At the Stillinger-Weber (force field) level, ordered Hg0.5Zn0.5S0.25Te0.75 (space group Pm) (at 4 GPa) shows a volume of 26.6 Å³ per atom. According to HSEsol, HfVI6 (space group C2/m) (+0.75% biaxial strain in the (0001) plane) has a magnetic moment of 0.00 μB per atom. According to G0W0+BSE, SrPbAlTaO6 (space group F-43m) has a binding energy of the lowest direct exciton of 0.612 eV and a refractive index at 589 nm with excitons of 2.425. According to BEEF-vdW, Sn2Sb3As3 (space group Fmm2) has a density of states within about 0.4 eV of the Fermi level of 0.434 states/eV per atom. According to DFT (r2SCAN), MnRh2Al3 (space group P4/mmm) has a density of states within about 0.4 eV of the Fermi level of 0.325 states/eV per atom, a spin polarisation near the Fermi level of -1.81 % and a largest spin moment on one atom of 3.024 μB. At the r2SCAN+rVV10 level, ZrHf2SSe5 (space group P3m1) shows a lowest optical phonon at the zone centre (negative if imaginary) of 18.03 cm⁻¹. According to PET-OMat-S+D3(BJ) (machine-learned potential), ordered Na0.75Li0.25CuS (space group C2/m) has a volume of 16.0 Å³ per atom. At the DFT-PBEsol level, A15 Ta3Sb shows a volume of 18.0 Å³ per atom. When it is measured, the volume is 18.24 Å³/atom (diffraction).